First-principles data

crystal	space group	system	theory	V/N [A^3/atom]	measured
Sc3In2N5	I4/mmm	-	PET-MAD-S 1.6 (machine-learned potential)	11.8	-
alpha-lead(II) oxide	P4/nmm, tetragonal	-0.5% biaxial strain parallel to (001)	DFT-LDA	19.0	unstrained PbO (P4/nmm): volume = 19.64 Å³/atom (diffraction)
Ge4SnC3	P3m1, trigonal	-	PET-OMat-S (machine-learned potential)	16.1	-
AgGaSSe	R3m	-	optB88-vdW	23.5	-
Mg2SnSiN4	C2	at 12 GPa	r²SCAN	11.4	-
CoNiSi4	I4_1/amd, tetragonal	+0.8% [110] uniaxial strain	GGA-PBE	13.0	-
YAlSi	Cmcm, orthorhombic	-	GGA-PBEsol	19.2	volume = 19.57 Å³/atom (diffraction)
Ce3Sn	Pm-3m, cubic	-	GGA-PBE	27.6	volume = 29.90 Å³/atom (diffraction)
MgHgTe2	P4/mmm, tetragonal	-	r²SCAN	27.5	-
Mo6PbSe4S4	P-1, triclinic	-	GFN1-xTB (tight binding)	21.0	-
B3 beryllium selenide	-	-1.2% [111] uniaxial strain	GFN1-xTB (tight binding)	16.9	-
Mn3Co6Ga2Sn	P-3m1	-2.4% uniaxial strain along [0001]	GGA-PBEsol	11.6	-
In2GaAlSe6	P-6m2, hexagonal	-	GGA-PBE	25.4	-
Ta2CrN3	P-6	-	PET-OMat-S (machine-learned potential)	10.7	-
ZrTiVN3	P3m1, trigonal	-	GGA-PBEsol	9.8	-
SbBr3	P63	-	GGA-PBEsol	34.0	SbBr3 (P212121): volume = 34.39 Å³/atom (diffraction)